Simulation summary

phonons alone in PBEsol, at 300 K run on NaIn2 (Cmcm) finished: electron mean free path at 300 K = 8.5 nm
DFT-r2SCAN run on Ba₂GaSbO₆ (Fm3̄m, #225) finished: m_h* along the heaviest direction = 1.90 mₑ, separation ΔE between the top valence band and the next lower band at the hole band edge = 0.00 eV, minimum interband spacing to the next-higher band over near-edge electron states = 4.57 eV, minimum splitting between the top two valence bands near the VBM = 0.00 eV, magnitude of the exchange splitting of the conduction band edge = 0.00 eV, magnitude of the exchange splitting of the valence band edge = 0.00 eV
DFT-r2SCAN run on Na₃NbO₄ (P1, #1) finished: formation energy = -2.35 eV/atom
DFT-r2SCAN run on TmRhO3 (Pnma) finished: density ρ = 9.63 g/cm³, signed distance to the hull of all other phases (positive above) = -47 meV/atom
DFT-r2SCAN run on PbZnO₂ (P4mm, #99) finished: net magnetization = 0.00 μB/atom
DFT-r2SCAN run on Ho₂Ti₂O₇ (Fd3̄m, #227) (remark: 4f moments left out) finished: net magnetization = 0.00 μB/atom
a learned potential, on a structure that the potential relaxed and DFT didn't run on TiV₄B₄P₃ (P6̄m2, #187) finished: MLIP-relaxed volume (no DFT relaxation) = 10.56 Å³/atom, E_f (MLIP energy and geometry, not DFT-relaxed) = -0.869 eV/atom, ΔE_MLIP vs. competing phases (MLIP-relaxed, not DFT-relaxed) = 5 meV/atom
DFT-r2SCAN run on SnWO₄ (Ama2, #40) finished: mean atomic volume = 13.8 Å³/atom; vs expt.: SnWO4 (Pnna): volume 13.65 Å³/atom (diffraction)
DFT-r2SCAN run on Cs₂PbF₄ (Aea2, #41) (remark: without LO-TO splitting) finished: highest optical phonon frequency at Γ = 408 cm-1
DFT-PBEsol run on zinc-blende AlP (F-43m) finished: PBEsol (∂P/∂T)_V at 300 K = 0.77 MPa/K
DFT-r2SCAN run on Rh₄AgIn₂₄Sn₄ (P4/m, #83) finished: theoretical band gap = 0.00 eV
DFT-r2SCAN run on Ca3TlO (Pm-3m) finished: density ρ = 4.97 g/cm³, signed distance to the hull of all other phases (positive above) = 1 meV/atom, E_coh = 3.79 eV/atom, N(E_F) = 0.48 per eV per atom
r²SCAN+rVV10 run on CuZnSn₃P₅ (C2, #5) finished: average effective mass of the heavier carrier = 0.39 mₑ
r²SCAN+rVV10 run on PdIBr (I4₁, #80) finished: m_h* along the heaviest direction = 5.98 mₑ, valence-band DOS effective mass = 5.97 mₑ, separation ΔE between the top valence band and the next lower band at the hole band edge = 0.66 eV, minimum splitting between the top two valence bands near the VBM = 0.27 eV
DFT-r2SCAN run on Sc₃Ti₂N₅ (I4/mmm, #139) finished: density ρ = 4.74 g/cm³, signed distance to the hull of all other phases (positive above) = 29 meV/atom, E_coh = 6.60 eV/atom, N(E_F) = 0.24 per eV per atom
an independent-particle absorption spectrum (r²SCAN, shifted to HSE06's gap) run on CsTaF₆ (R3̄, #148), gap: HSE06, wavelength: 589, thickness: 500 finished: theoretical optical absorption edge minus bandgap = 0.06 eV, difference in optical absorption threshold between polarizations = 0.01 eV
r²SCAN, of the electrons alone, at long wavelengths run on zircon-type NdVO₄ finished: n = 1.977, Δn = 0.202
r²SCAN+rVV10 run on tetragonal PbTiO₃ (P4mm, #99) finished: static dielectric constant = 69.5; vs expt.: static permittivity 190 (ceramic, bulk)
r²SCAN+rVV10 run on ZrIrBi (F4̄3m, #216) finished: electron band mass = 0.12 mₑ
DFT-r2SCAN run on BaSn₄Te₅ (I4/mmm, #139) finished: net magnetization = 0.00 μB/atom
r²SCAN with independent particles and HSE06's gap, where absorption reaches 1 per μm run on B₂S₃ (R3̄c, #167) finished: photon energy at α = 1 × 10⁴ cm⁻¹ = 2.46 eV
DFT-r2SCAN run on Mo₄PdP₅ (P6₃/mmc, #194) finished: density ρ = 7.28 g/cm³, E_coh = 4.87 eV/atom, N(E_F) = 0.523 per eV per atom
a learned potential, quasi-harmonic to first order, on a structure that the potential relaxed and DFT didn't run on MgHfSi (P4/nmm) finished: axial thermal expansivity (1/c)(dc/dT) at 300 K from an ML potential = 14.9 ×10⁻⁶ K⁻¹
DFT-r2SCAN run on Na6SnAs (P321) finished: RMS Fermi velocity v_F,rms = 3.85 10⁵ m/s, ω_p,mid/ω_p,min = 6.6
DFT-r2SCAN run on ZrTiO₄ (Pnc2, #30) finished: largest squared coupling factor of the longitudinal thickness mode = 19.2 %, d_33,max = 60.8 pC/N, largest e_33 over all crystal orientations = 3.52 C/m², largest transverse piezoelectric stress coefficient e31,f of a film clamped in plane = 4.18 C/m², maximum longitudinal piezoelectric voltage coefficient = 122.6 mV m/N, maximum piezoelectric energy-harvesting FOM (e31,f)²/(ε_0ε_r) = 34.2 GPa
r²SCAN, of the electrons alone, at long wavelengths run on ScTe2O5Cl (P-1) finished: Δn = 0.195, n = 2.037
an independent-particle absorption spectrum (r²SCAN, shifted to HSE06's gap) run on Sr₂(O₂)F₂ (C2/m, #12) finished: high-frequency dielectric constant ε_∞ in the independent-particle approximation = 2.58, Abbe number V_d = 66.4, difference in optical absorption threshold between polarizations = 0.22 eV, theoretical optical absorption edge minus bandgap = 0.17 eV
DFT-r2SCAN run on 2H-NbSe₂ finished: theoretical band gap = 0.00 eV; vs expt.: band gap 0 eV (2H, a metal, no gap)
r²SCAN+rVV10 run on LuInS₂ (R3̄m, #166) finished: formation energy = -1.58 eV/atom
DFT-r2SCAN run on NiCu₂Zn (P4/mmm, #123) finished: 300 K resistivity of 8-nm-wide square nanowires calculated with the r²SCAN functional = 15.2 μΩ-cm
DFT-r2SCAN run on V6RhGa (Pm-3) finished: 300 K resistivity of 8-nm-wide square nanowires calculated with the r²SCAN functional = 111.3 μΩ-cm
r²SCAN+rVV10, from the elastic constants run on NbS2Cl2 (Cmce) finished: longitudinal sound velocity v_l (polycrystalline average) = 3.80 km/s, polycrystalline shear wave velocity v_s = 2.04 km/s, Θ_D (elastic) = 195 K